Q: What does DFT-PBEsol give for monoclinic YAu3O6 in #12?
A: The harmonic mean of the directional hole effective masses is 1.293 m_0, the shear modulus (VRH average) is 31.48 GPa, the Hill-averaged Young's modulus is 85.92 GPa, the νH is 0.365 and the polycrystalline longitudinal sound velocity is 3.997 km s⁻¹.

Task: estimate the MS-B86bl result for NiRhAl4 in P3m1.
Answer: volume 14.3 Å^3/atom

Q: What does MACE-MPA-0 (machine-learned potential) give for tetragonal FePd3 in #139?
A: The C44 is 101.6 GPa, the νH is 0.329, the polycrystalline longitudinal sound velocity is 4.941 km s⁻¹, the speed of sound (shear waves, polycrystal) is 2.496 km s⁻¹ and the elastic-constant Debye temperature TD is 339.7 K.

Task: estimate the DFT-PBEsol result for monoclinic PtGeNiSi3 in #6.
Answer: volume 14.9 Å^3/atom

Task: estimate the GFN1-xTB (tight binding) result for orthorhombic CoNi3Si8 in #65 (+2.25% biaxial strain in the (010) plane, other dimensions held).
Answer: E(ε) − E(0) 10.13 meV per atom and average of the two in-plane principal stresses (tension taken as positive) 4.397 GPa

Q: What does PBEsol+D3(BJ) give for C13H10N4O5 in C2 (remark: doubtful: it includes the strain energy of another functional's geometry)?
A: The ΔHf is -0.19 eV atom⁻¹.

Q: What does DFT-PBEsol give for tetragonal In5AlP2As4 in #99?
A: The electronic DOS in a window of about ±0.4 eV centered on the Fermi energy is 0.453 states/eV per atom.

Task: estimate the DFT (LDA) result for tetragonal FeNi4Zn2Sn in #123 (remark: not the ground state).
Answer: ΔHf -0.13 eV atom⁻¹

Q: What does DFT-r2SCAN give for orthorhombic Ga4AlInN6 in #65 (-1.6% uniaxial strain along [001])?
A: The volume is 9.8 Å^3/atom.

Task: estimate the EAM (force field) result for tetragonal CoPt7 in #139 (-0.8% biaxial strain in the (001) plane).
Answer: E(ε) − E(0) 1.516 meV per atom and average of the two in-plane principal stresses (tension taken as positive) -2.107 GPa

Task: estimate the RS-DDH result for triclinic C6H14N4O4Te2 in #2.
Answer: computed energy band gap 3.88 eV

Task: estimate the MS-B86bl result for monoclinic La8Cu2Ag in #12 (-0.8% biaxial strain in the (010) plane).
Answer: electronic DOS in a window of about ±0.4 eV centered on the Fermi energy 1.056 states/eV per atom

Q: What does DFT-PBEsol give for tetragonal LiAgAlGaS4 in #82?
A: The incompressibility is 58 GPa.

Task: estimate the DFT (LDA) result for monoclinic CsAgAu2Se2 in #12 (remark: doubtful).
Answer: electron effective mass m* 0.41 m_0

Task: estimate the DFT-PBEsol result for trigonal YGeTaO6 in #149 (-3% biaxial strain in the (0001) plane, other dimensions held) (remark: doubtful).
Answer: electron effective mass m* 0.70 m_0

Task: estimate the DFT-r2SCAN result for orthorhombic FePSe in #71 (on the lattice of TiPSe).
Answer: magnetic moment per atom 0.88 μ_B/atom

Task: estimate the PBEsol+DMFT result for monoclinic HfNbS4 in #10.
Answer: maximum long-time d-shell magnetic moment in the paramagnetic phase 0.207 μ_B, largest equal-time local magnetic moment of any d shell 1.674 μ_B and quasiparticle mass enhancement 1.122

Task: estimate the DFT-PBEsol result for orthorhombic Ir2PtMn in #47.
Answer: electronic DOS in a window of about ±0.4 eV centered on the Fermi energy 1.100 states/eV per atom, highest zone-center phonon frequency of the computed cell 224.1 cm⁻¹ and maximum local spin moment 2.306 μ_B

Task: estimate the DFT-r2SCAN result for hexagonal W4MoN5 in #187 (-0.5% biaxial strain in the (11-20) plane).
Answer: lattice strain perpendicular to the (11-20) planes 0.348 %

Q: What does DFT-r2SCAN give for cubic CrFe4Rh in #216?
A: The electronic DOS in a window of about ±0.2 eV centered on the Fermi energy is 0.927 states/eV per atom, the spin polarization near the Fermi level is 73.28 % and the maximum local spin moment is 3.200 μ_B.

Q: What does PET-OMat-S (machine-learned potential) give for tetragonal YC2 in I4/mmm (-2% uniaxial strain along [110])?
A: The volume is 13.8 Å^3/atom.
Measurements on unstrained YC2 (I4/mmm) find a volume of 13.95 Å³/atom (diffraction).

Task: estimate the DFT-r2SCAN result for Y6As2SbBi3 in C2/m (-4.5% uniaxial strain along [100]).
Answer: lattice parameter a 18.08 Å, b 4.361 Å, unit-cell parameter c 8.698 Å, ρ_calc 7.068 g/cc, mean NN distance 2.923 Å and shortest As–X distance (X in the first shell) 2.845 Å

Q: What does DFT-HSE06 give for orthorhombic Zr3GeP in #63?
A: The ΔHf is -1.10 eV atom⁻¹.

Q: What does PET-OMat-S (machine-learned potential) give for trigonal InAl5P3Sb3 in #156 (+1.6% biaxial strain in the (0001) plane, other dimensions held)?
A: The E(ε) − E(0) is 5.240 meV per atom and the average of the two in-plane principal stresses (tension taken as positive) is 1.952 GPa.